At the rSCAN level, MgScIrPb [F-43m] shows a calculated electronic band gap of 0.29 eV.
According to r²SCAN, YLu3S8 [P1] has a bulk elastic modulus of 79 GPa.
According to HSE06, LaAg2Al2 [I4/mmm] (at 1.5 GPa) has a calculated electronic band gap of 0.00 eV.
At the mTASK level, 10H-SiC [P3m1] (-1% uniaxial strain along [0001]) shows a calculated electronic band gap of 2.75 eV. When unstrained SiC (2H, P63mc) is measured, the band gap is 3.33 eV (indirect).
According to PET-OMAD-S (machine-learned potential), AlWO4 [P2_1/c] has a bulk elastic modulus of 227 GPa.
According to HSEsol, Zn2Ag2Y [I4/mmm] has a DOS within ~0.2 eV of EF of 0.437 states/eV per atom.
At the LDA level, BaPt [P6_3/mmc] shows an atomic volume of 28.4 A^3/atom. Measurements on it find a volume of 30.01 Å³/atom (293 K, diffraction).
According to r²SCAN, HgAg2SiS2Se2 [C2] has a harmonic mean of the directional hole effective masses of 0.963 m_0.
According to LDA, VS2 [R-3m] (biaxial ε∥ = +0.8%, (0001) plane) has a net magnetization of 0.00 μ_B/atom.
At the PBEsol level, TaGaBa2O6 [Fm-3m] shows a Poisson's ratio (Voigt–Reuss–Hill average) of 0.273, a vL (polycrystal) of 6.035 km/s, a transverse sound velocity vt of the polycrystalline aggregate of 3.370 km/s and an elastic Debye temperature θD of 475.5 K.
At the LDA level, NiCo3V2 [Cmmm] (at a pressure of 10 GPa) shows an atomic volume of 10.2 A^3/atom.
At the rev-vdW-DF2 level, HfSn3S4Se4 [P3m1] (remark: doubtful) shows a harmonic mean of the directional hole effective masses of 0.519 m_0.
According to r²SCAN, ordered Cd0.5Hg0.5Se [Cm] (biaxial ε∥ = -0.75%, (001) plane) has a lowest q = 0 optical phonon frequency ν_opt (minus sign if imaginary) of 18.36 cm⁻¹.
At the HSE06 level, BaCaAlAu2 [I-4m2] shows a DOS within ~0.2 eV of EF of 0.501 states/eV per atom.
At the PBEsol level, ZnIn [Pmmn] shows a calculated density of 7.360 g/cm3, a mean NN distance of 2.816 Å, a lattice parameter c of 4.603 Å and an avg. NN distance at the Zn site (12 neighbors) of 3.089 Å.
According to r²SCAN, CsRbZnTe [F-43m] (remark: without LO-TO splitting) has an ω_max(Γ) of 78 cm⁻¹.
According to HSE12s, 1T-PdSe2 [P-3m1] (at a pressure of 10 GPa) has a DOS within ~0.2 eV of EF of 0.312 states/eV per atom and a ⟨vF⟩ of 6.098 10⁵ m/s.
According to HSE06, MoSi2-type PdZr2 (shear strain of +1.5% between the [110] and [001] directions) (remark: without LO-TO splitting) has an ω_max(Γ) of 238 cm⁻¹.
At the SCAN level, PbTlFCl2 [P2_1/m] (remark: doubtful: it includes the strain energy of another functional's geometry) shows an E_form of -1.55 eV/atom.
According to MACE-MPA-0 (machine-learned potential), Sn3Pb3SeS5 [Cm] (biaxial ε∥ = +0.75%, (100) plane) has an atomic volume of 28.1 A^3/atom.
At the PET-OMat-S (machine-learned potential) level, ordered In0.2Al0.8N [Imm2] shows an E_form of -1.11 eV/atom.
According to r²SCAN, HfCaO3 [R3c] has a lowest q = 0 optical phonon frequency ν_opt (minus sign if imaginary) of 160.8 cm⁻¹.
According to WC, AgCd [I4_1/amd] has a DOS within ~0.2 eV of EF of 0.275 states/eV per atom.
According to HSE06, SrCaGe [F-43m] has an elastic stiffness coefficient c44 of 15.79 GPa, a Poisson's ratio (Voigt–Reuss–Hill average) of 0.238, a vL (polycrystal) of 4.390 km/s, a transverse sound velocity vt of the polycrystalline aggregate of 2.574 km/s and an elastic Debye temperature θD of 261.3 K.